B1 PbS was studied in rVV10 (remark: without LO-TO splitting), where its highest zone-center phonon frequency equals 62 cm⁻¹. Measurements on PbS (Fm-3m) find a highest zone-centre phonon of 65.04 cm⁻¹ (300 K, zone-centre TO phonon).
rock-salt MgS [Fm-3m] was studied in revPBE (remark: without LO-TO splitting), where its highest zone-center phonon frequency equals 213 cm⁻¹. As measured, it has a highest zone-centre phonon of 240 cm⁻¹ (infrared spectroscopy).
wurtzite AlN was studied in r²SCAN (remark: without LO-TO splitting), where its highest zone-center phonon frequency equals 740 cm⁻¹. Experimentally, AlN (F-43m) has a highest zone-centre phonon of 646 cm⁻¹ (film, infrared spectroscopic ellipsometry).
Within BEEF-vdW, calcite-type FeBO$_{3}$ (remark: without LO-TO splitting) is found to have a highest zone-center phonon frequency of 1141 cm⁻¹.
tetragonal SrMoO$_{4}$ was studied in HSE06+D3 (remark: without LO-TO splitting), where its highest zone-center phonon frequency equals 942 cm⁻¹. Experimentally, it has a highest zone-centre phonon of 887 cm⁻¹ (powder, Raman).
Within GGA-PBE, NdVO$_{4}$ [I4$_{1}$/amd] (remark: without LO-TO splitting) is found to have a highest zone-center phonon frequency of 862 cm⁻¹. Experimentally, it has a highest zone-centre phonon of 871 cm⁻¹ (Raman).
H-phase Ti$_{2}$AlC was studied in revPBE+D3 (remark: without LO-TO splitting), where its highest zone-center phonon frequency equals 675 cm⁻¹.
Cs2HfF6 [P-3m1] was studied in r²SCAN (remark: without LO-TO splitting), where its highest zone-center phonon frequency equals 581 cm⁻¹.
Within BLYP, rock-salt LaS [Fm$\bar{3}$m] (remark: without LO-TO splitting) is found to have a highest zone-center phonon frequency of 232 cm⁻¹.
B1 LiF was studied in LDA (remark: without LO-TO splitting), where its highest zone-center phonon frequency equals 340 cm⁻¹. As measured, it has a highest zone-centre phonon of 305.2 cm⁻¹.
Within PBEsol, harmonic, on the crystal relaxed again in that, monoclinic ZnWO$_{4}$ (remark: without LO-TO splitting) is found to have a highest zone-center phonon frequency of 880 cm⁻¹. Measurements on it find a highest zone-centre phonon of 906.9 cm⁻¹ (wolframite, 298 K, highest Raman-active mode, Ag; infrared modes not listed, Raman spectroscopy).
Within PET-MAD, harmonic, on a structure that the potential relaxed and DFT didn't, brucite Mg(OH)$_{2}$ (remark: without LO-TO splitting) is found to have a highest zone-center phonon frequency of 3851 cm⁻¹. As measured, it has a highest zone-centre phonon of 3697 cm⁻¹ (brucite, powder, FTIR).
Within GGA-PBEsol, tetragonal BiOBr [P4/nmm] (remark: without LO-TO splitting) is found to have a highest zone-center phonon frequency of 461 cm⁻¹.
rock-salt MgO was studied in BLYP (remark: without LO-TO splitting), where its highest zone-center phonon frequency equals 346 cm⁻¹. As measured, it has a highest zone-centre phonon of 396 cm⁻¹ (rocksalt, single crystal, 300 K, infrared spectroscopic ellipsometry).
Within MS2, rutile MnF$_{2}$ [P4$_{2}$/mnm] (remark: without LO-TO splitting) is found to have a highest zone-center phonon frequency of 465 cm⁻¹. In experiments on MnF2 (P42/mnm), the highest zone-centre phonon is 476 cm⁻¹ (rutile, single crystal, 298 K, B2g, highest Raman-active mode; infrared modes not listed, Raman scattering).
rock-salt SrS [Fm$\bar{3}$m] was studied in vdW-DF2 (remark: without LO-TO splitting), where its highest zone-center phonon frequency equals 173 cm⁻¹. As measured, it has a zone-centre TO phonon of 185 cm⁻¹.
tausonite (SrTiO$_{3}$) was studied in PBEsol, harmonic, on the crystal relaxed again in that (remark: without LO-TO splitting), where its highest zone-center phonon frequency equals 533 cm⁻¹. In experiments on SrTiO3 (Pm-3m), the highest zone-centre phonon is 546 cm⁻¹ (cubic perovskite, earlier experimental reports).
Within GGA-PBEsol, spinel ZnGa2O4 [Fd-3m] (remark: without LO-TO splitting) is found to have a highest zone-center phonon frequency of 683 cm⁻¹. Experimentally, it has a highest zone-centre phonon of 706 cm⁻¹ (powder, Raman).
rock-salt BaO was studied in AM05 (remark: without LO-TO splitting), where its highest zone-center phonon frequency equals 62 cm⁻¹. Measurements on it find a highest zone-centre phonon of 146 cm⁻¹ (infrared TO mode).
Within optB88-vdW, perovskite RbCoF$_{3}$ (remark: without LO-TO splitting) is found to have a highest zone-center phonon frequency of 367 cm⁻¹. Measurements on RbCoF3 (Pm-3m) find a highest zone-centre phonon of 372.6 cm⁻¹ (infrared reflectivity fit).
Within revPBE+D3, Na$_{2}$IrO$_{3}$ [C2/m] (remark: without LO-TO splitting) is found to have a highest zone-center phonon frequency of 538 cm⁻¹.
ZnAl$_{2}$O$_{4}$ spinel was studied in vdW-DF2 (remark: without LO-TO splitting), where its highest zone-center phonon frequency equals 729 cm⁻¹. As measured, it has a highest zone-centre phonon of 758 cm⁻¹ (single crystal, Raman).
Within rev-vdW-DF2, zinc-blende GaN [F$\bar{4}$3m] (remark: without LO-TO splitting) is found to have a highest zone-center phonon frequency of 527 cm⁻¹. In experiments on it, the highest zone-centre phonon is 552 cm⁻¹.
Cs2AgBiBr6 [Fm-3m] was studied in revPBE (remark: without LO-TO splitting), where its highest zone-center phonon frequency equals 149 cm⁻¹. In the lab, it shows a highest zone-centre phonon of 175 cm⁻¹ (single crystal, Raman spectroscopy at 532 nm).